- Mg₃HgS₄ (P4̄3m, #215): HSE06 calculated bandgap energy 2.98 eV
- Ba₈ZnIn₂ (C2/m, #12): r2SCAN calculated bandgap energy 0.00 eV
- Sr₂Ag₄GaSn₃ (P4̄m2, #115): r2SCAN calculated bandgap energy 0.00 eV
- BaMn2(PO4)2 (C2): r2SCAN+U calculated bandgap energy 3.54 eV
- InSn₂Te₃ (P3̄m1, #164): r2SCAN+rVV10 calculated bandgap energy 0.00 eV
- Tl₂LaYS₄ (P2/m, #10): HSE06 calculated bandgap energy 2.23 eV
- Cu₅ScS₄ (Immm, #71): HSE06 calculated bandgap energy 1.50 eV
- Tl3Cd2NiF9 (P-3m1): HSE06 calculated bandgap energy 4.88 eV
- Ag3MnCr8S16 (R3m): r2SCAN calculated bandgap energy 0.00 eV
- NaCuScCl₆ (C2, #5): r2SCAN calculated bandgap energy 1.02 eV
- CsInPo₂ (I4/mcm, #140): HSE06 calculated bandgap energy 1.47 eV
- FrNp₂O₆ (P1̄, #2): HSE06 calculated bandgap energy 3.04 eV
- RbPuVS₄ (P2₁/m, #11): HSE06 calculated bandgap energy 1.53 eV
- AgInNpS₄ (Imma, #74): r2SCAN calculated bandgap energy 1.01 eV
- Ba₃Lu₂Zn₅O₁₁ (F4̄3m, #216): HSE06 calculated bandgap energy 3.94 eV
- Ni₅V(PO₄)₆ (R3, #146): HSE06 calculated bandgap energy 0.85 eV
- CaCrO₄·H₂O (Pbca, #61): HSE06 calculated bandgap energy 4.34 eV
- TlMnBr2Cl (P4/mmm): HSE06 calculated bandgap energy 4.26 eV
- Rb₂NaCo(CN)₆ (P2₁/c, #14): r2SCAN calculated bandgap energy 4.85 eV
- Pd₈Cu₂Au₃ (P2/m, #10): r2SCAN calculated bandgap energy 0.00 eV
- K₄PtAs₂ (R3̄m, #166): HSE06 calculated bandgap energy 0.79 eV
- NbNiAuAl (P4mm): r2SCAN calculated bandgap energy 0.00 eV
- La2Ni15Ag2 (R-3m): r2SCAN calculated bandgap energy 0.00 eV
- CuWO₃F₂ (P2₁/m, #11): HSE06 calculated bandgap energy 4.42 eV
- Ba5Cr3O12F (P63): HSE06 calculated bandgap energy 2.39 eV
- Rb₃Li₃Sb₂ (R3̄m, #166): HSE06 calculated bandgap energy 1.63 eV
- strontium metaantimonate (P6₃/mcm, #193): HSE06 calculated bandgap energy 4.69 eV; vs experimental value: SrSb2O6 (P-31m): band gap 5.0 eV (powder, optical)
- KRhH2F8 (P-1): HSE06 calculated bandgap energy 2.14 eV
- Cs₄RbK₃Cl₈ (R3̄m, #166): r2SCAN+rVV10 calculated bandgap energy 5.49 eV
- C₆H₈AgBrN₂ (P2₁/c, #14): r2SCAN+rVV10 calculated bandgap energy 2.70 eV
- Cs₂PdBrCl₅ (I4mm, #107): HSE06 calculated bandgap energy 2.03 eV
- TlHgO(PO₄) (C2/c, #15): HSE06 calculated bandgap energy 2.20 eV